## SnNiBr$_{4}$, isolated sheet
HSE03 results
largest on-site spin moment: 1.598 μ_B

## Ni$_{2}$GeO$_{4}$F$_{2}$ (Pnma, No. 62)
r2SCAN results
largest on-site spin moment: 0.891 μ_B

## Nb4CrGe (P4/mcc)
PBE results
largest on-site spin moment: 0.000 μ_B

## K2Co2Nb4O13 (C2/m)
r2SCAN results
largest on-site spin moment: 2.680 μ_B

## Fe2Ni3Zn (P4/mmm)
PBEsol results
largest on-site spin moment: 2.606 μ_B

## Li2Ni3VO8 (P2/c)
r2SCAN results
largest on-site spin moment: 0.880 μ_B

## Eu4Rh7Pb6 (Im-3m)
PBE+U results
largest on-site spin moment: 6.720 μ_B

## Hf$_{2}$NbVO$_{8}$ (Cmm2, No. 35)
LDA results
largest on-site spin moment: 1.617 μ_B

## Sr$_{2}$MnTeO$_{6}$ (I4/m, No. 87)
HSE06 results
remark: not the ground state
largest on-site spin moment: 4.129 μ_B

## Ca$_{3}$ScNiO$_{6}$ (R-3c, No. 167)
PBE+U results
largest on-site spin moment: 1.410 μ_B

## K$_{2}$MgCrF$_{6}$ (I4/mmm, No. 139)
PBE0 results
largest on-site spin moment: 3.756 μ_B

## cupric selenate (Cmcm, No. 63), +1.5% uniaxial strain along [100], other dimensions held
PBEsol results
largest on-site spin moment: 0.631 μ_B
energy relative to the unstrained structure: 1.071 meV atom⁻¹
uniaxial stress (tension positive): 2.373 GPa
expt.: CuSeO4 (Pnma): ordered moment 0.9 μB (for Cu, give or take 0.1, at 7.2 K, by neutron diffraction, on a powder)

## theophrastite (H$_{2}$NiO$_{2}$), at 1 GPa
B3LYP results
largest on-site spin moment: 1.686 μ_B
expt.: H2NiO2 (beta, brucite type, P-3m1) at ambient pressure: ordered moment 2 μB (powder, for Ni, neutron diffraction)

## fluorite terbium(IV) oxide
PBE results
largest on-site spin moment: 6.141 μ_B
expt.: ordered moment 6.25 μB (for Tb)

## NbW$_{3}$CrN$_{5}$ (P3m1, No. 156)
PW91 results
remark: doubtful
largest on-site spin moment: 0.507 μ_B

## Mn$_{2}$AsPS$_{6}$, isolated sheet, +3% biaxial strain in its plane
PBEsol results
largest on-site spin moment: 1.961 μ_B